First-principles data

[PBEsol] trigonal Cu₂GaAlO₄ (P3̄m1, trigonal), +3% (0001) biaxial strain: volume = 11.1 A^3/atom
[LDA] monoclinic Ti₂IrPtSi₄ (Pm, monoclinic), +3% (100) biaxial strain, out-of-plane dimension fixed: density of states within about 0.2 eV of the Fermi energy = 0.487 states/eV per atom, E(ε) − E(0) = 30.40 meV atom⁻¹, average in-plane stress (tensile positive) = 10.99 GPa
[SevenNet-0 (machine-learned potential)] Cs2AgFeCl6 (P4/mmm): modulus of rigidity (Hill average) = 10.96 GPa, modulus of elasticity (Hill average) = 28.34 GPa, elastic stiffness constant C11 = 48.19 GPa, elastic stiffness constant C12 = 20.23 GPa, elastic stiffness constant C13 = 13.45 GPa, elastic stiffness constant C33 = 26.44 GPa
[LDA] monoclinic Ge₃Si₅C₄ (Pm, monoclinic), +2.4% (100) biaxial strain, out-of-plane dimension fixed: density of states within about 0.4 eV of the Fermi energy = 0.169 states/eV per atom
[r2SCAN] trigonal SnSi₃O₈ (P3m1, trigonal): harmonic mean of the directional hole effective masses = 2.165 m_0
[GFN1-xTB (tight binding)] GaAl4As5 (Imm2), +1% uniaxial strain along [001]: E(ε) − E(0) = 0.346 meV atom⁻¹, applied uniaxial stress (σ > 0 for tension) = 0.508 GPa
[PBEsol] orthorhombic WMoN₂ (Pmma, orthorhombic) (remark: doubtful: the cells may differ in a second way, such as a distortion that only some of them made, so their differences needn't come from the stated change): density of states within about 0.4 eV of the Fermi energy = 0.430 states/eV per atom
[r2SCAN] hcp lanthanum metal (P6₃/mmc, hexagonal), +0.8% (0001) biaxial strain: volume = 38.4 A^3/atom [experiment: unstrained La (Fm-3m): volume 37.03 Å³/atom (diffraction)]
[PET-OMAD-S (machine-learned potential)] cubic GeHf₅N₈ (F4̄3m, cubic) (remark: without LO-TO splitting): highest phonon wavenumber at q = 0 (without LO–TO splitting) = 809 cm^-1
[PW91] SnSe (stannous selenide), 2D sheet, biaxial strain ε∥ = -0.75%: IP = 4.36 eV
[PBEsol] MgZn (Pm-3m): volume = 16.9 A^3/atom
[LDA] orthorhombic PbSnSTe (Pmm2, orthorhombic), +0.5% (001) biaxial strain: longest S–X distance (X = first-shell neighbor) = 3.057 Å, strain component in the direction normal to (001) = -0.414 %
[PET-OMAD-S (machine-learned potential)] hexagonal Hf₂NbMoN₄ (P6̄m2, hexagonal), +0.5% (0001) biaxial strain: E(ε) − E(0) = 0.784 meV atom⁻¹, average in-plane stress (tensile positive) = 2.331 GPa
[PBE] orthorhombic Pb₃GeSn₂ (Imm2, orthorhombic): volume = 38.3 A^3/atom
[r2SCAN] A15 Nb₃Au, -3% strain applied along the [111] axis: a = 5.205 Å, D_calc = 11.22 g/cc, mean nearest-neighbour distance = 2.676 Å, shortest Nb–neighbor distance in the first coordination shell = 2.603 Å, longest Nb–X distance (X = first-shell neighbor) = 3.280 Å, ⟨ε⊥⟩ = 1.223 % [experiment: unstrained Nb3Au (Pm-3n): a = 5.208 Å (diffraction)]
[r2SCANh] Sc2InGaO6 (P-3m1), -1.5% uniaxial strain along [0001]: calculated band gap = 3.33 eV
[LDA] PbZnNCl (P3m1), -1.5% biaxial strain in the (0001) plane: calculated band gap = 1.32 eV
[r2SCAN+rVV10] monoclinic As₂Te₃ (diarsenic tritelluride) (C2/m, monoclinic): volume = 29.2 A^3/atom [experiment: volume 28.47 Å³/atom (diffraction)]
[r2SCAN+rVV10] β-H₂CoO₂, -1% (0001) biaxial strain: a = 3.089 Å, c-axis lattice parameter = 4.552 Å, D_calc = 4.104 g/cc, mean nearest-neighbour distance = 1.190 Å, shortest O–neighbor distance in the first coordination shell = 0.968 Å, longest O–X distance (X = first-shell neighbor) = 0.968 Å [experiment: unstrained H2CoO2 (β, C6 type, P-3m1): density 3.81 g/cm³; unstrained H2CoO2 (β, CdI2 type, P-3m1): a = 3.173, c = 4.64 Å (X-ray diffraction)]
[PBEsol] orthorhombic Ag₅CuSn₂ (Pmm2, orthorhombic), +1.5% (001) biaxial strain: density of states within about 0.2 eV of the Fermi energy = 0.257 states/eV per atom, average in-plane stress (tensile positive) = 1.966 GPa
[r2SCAN] rhombohedral Li₃Ga₂ (R3̄m, rhombohedral): calculated band gap = 0.00 eV
[MACE-MPA-0 (machine-learned potential)] rhombohedral Pb₅Zr₃Ti₂O₁₅ (PZT 60/40) (R3m, rhombohedral), +1.2% (0001) biaxial strain: E(ε) − E(0) = 3.297 meV atom⁻¹, average in-plane stress (tensile positive) = 3.009 GPa
[revPBE] cubic Hf₆GaPb (Pm3̄, cubic), at the lattice parameters of Ta₆GaPb: density of states within about 0.2 eV of the Fermi energy = 0.983 states/eV per atom
[HSE06] Cd4Pb2S3Se3 (P3m1): calculated min. direct gap = 2.023 eV
[PBE] W3CrN4 (P3m1): volume = 11.6 A^3/atom
[PBEsol] orthorhombic MnFe₂ (Fmmm, orthorhombic), -1.5% (001) biaxial strain: density of states within about 0.2 eV of the Fermi energy = 1.164 states/eV per atom, average band velocity magnitude at EF = 3.179 10⁵ m/s, spin polarization around the Fermi energy = 37.57 %, largest local spin magnetic moment μ_spin = 2.001 Bohr magnetons, E(ε) − E(0) = 7.461 meV atom⁻¹, average in-plane stress (tensile positive) = -7.860 GPa
[AM05] VSeTe, 2D sheet, biaxial strain ε∥ = -0.5%: electron affinity (EA) = 5.07 eV
[PBEsol] rhombohedral Hf₅C₂Ge₂Sn (R3m, rhombohedral): formation enthalpy = -0.08 eV per atom
[PBE] monoclinic AlNbO₄ (aluminum orthoniobate) (P2₁/c, monoclinic): calculated band gap = 1.65 eV
[PBEsol] HfSi3O8 (Fmm2), at 6 GPa: volume = 19.3 A^3/atom
[PBEsol] monoclinic YNbNiZn (Pm, monoclinic): density of states within about 0.2 eV of the Fermi energy = 1.025 states/eV per atom, average band velocity magnitude at EF = 1.904 10⁵ m/s
[r2SCAN] rhombohedral V₃Sb₂ (R3̄m, rhombohedral), -1% (0001) biaxial strain: volume = 17.5 A^3/atom